Simulation summary

hexagonal NbNi<sub>3</sub> (P6<sub>3</sub>/mmc)
functional: r2SCAN meta-GGA
ΔE<sub>f</sub>: -0.27 eV atom⁻¹
experiment: NbNi3 (Pmmn): formation enthalpy = -130 kJ/mol (give or take 0.049, by calorimetry)

orthorhombic Nb<sub>3</sub>InN (Cmcm)
functional: r2SCAN meta-GGA
cell volume per atom: 16.0 Å^3/atom